{"formula": "monoclinic BaAg2SiTeSe3", "sg": "Cm", "xc": "HSE06", "calculated bandgap energy [eV]": 1.18}
{"formula": "orthorhombic Na9Co2O7", "sg": "Pca2_1", "xc": "HSE06", "calculated bandgap energy [eV]": 2.92}
{"formula": "monoclinic RbFe(SO4)2", "sg": "C2/m", "xc": "HSE06", "calculated bandgap energy [eV]": 3.69}
{"formula": "orthorhombic La2Cd3Sn3", "sg": "Pmmm", "xc": "r²SCAN", "calculated bandgap energy [eV]": 0.00}
{"formula": "tetragonal CaMg6ZnO8", "sg": "P4/mmm", "xc": "HSE06", "calculated bandgap energy [eV]": 4.53}
{"formula": "orthorhombic Rb7H5Se", "sg": "Cmcm", "xc": "HSE06", "calculated bandgap energy [eV]": 3.05}
{"formula": "orthorhombic BaIn2Se4", "sg": "Fddd", "xc": "HSE06", "calculated bandgap energy [eV]": 2.67, "measured": "band gap 2.62 eV (single crystal, 11 K, optical energy gap)"}
{"formula": "hexagonal MoAt3", "sg": "P6_3/mcm", "xc": "HSE06", "calculated bandgap energy [eV]": 2.13}
{"formula": "KEuVSe4", "sg": "P21/m", "xc": "HSE06", "calculated bandgap energy [eV]": 1.10}
{"formula": "monoclinic Ca2CdTeO6", "sg": "P2_1/c", "xc": "HSE06", "calculated bandgap energy [eV]": 3.77, "measured": "band gap 3.9 eV (powder, diffuse reflectance)"}
{"formula": "hexagonal CeI2F", "sg": "P6_3/mmc", "xc": "r2SCAN+rVV10", "calculated bandgap energy [eV]": 0.93}
{"formula": "hexagonal BeMoN2", "sg": "P6_3mc", "xc": "HSE06", "calculated bandgap energy [eV]": 1.47}
{"formula": "cubic Pu3F8", "sg": "Pm-3m", "xc": "r2SCAN+U", "calculated bandgap energy [eV]": 0.00}
{"formula": "cubic AuIr5S8", "sg": "F-43m", "xc": "HSE06", "calculated bandgap energy [eV]": 0.00}
{"formula": "monoclinic CoInTaS3", "sg": "P2_1/m", "xc": "r²SCAN", "calculated bandgap energy [eV]": 0.00}
{"formula": "rhombohedral EuPuN2", "sg": "R-3m", "xc": "HSE06", "calculated bandgap energy [eV]": 0.00}
{"formula": "tetragonal ordered CuI0.5Cl0.5", "sg": "I-42d", "xc": "HSE06", "calculated bandgap energy [eV]": 2.54}
{"formula": "tetragonal Ni12AlAs3", "sg": "P4/mmm", "xc": "r²SCAN", "calculated bandgap energy [eV]": 0.00}
{"formula": "orthorhombic Zr3Ni4Si4", "sg": "Immm", "xc": "r²SCAN", "calculated bandgap energy [eV]": 0.00}
{"formula": "monoclinic Rb2LiPa2Se6", "sg": "C2/m", "xc": "HSE06", "calculated bandgap energy [eV]": 1.03}
{"formula": "tetragonal TaCoNi2", "sg": "P4/mmm", "xc": "r²SCAN", "calculated bandgap energy [eV]": 0.00}
{"formula": "trigonal CaAt2", "sg": "P-3m1", "xc": "HSE06", "calculated bandgap energy [eV]": 3.82}
{"formula": "tetragonal Na3Ba4Mg", "sg": "P4/mmm", "xc": "r²SCAN", "calculated bandgap energy [eV]": 0.00}
{"formula": "monoclinic KScSiSe4", "sg": "P2_1/m", "xc": "HSE06", "calculated bandgap energy [eV]": 2.29}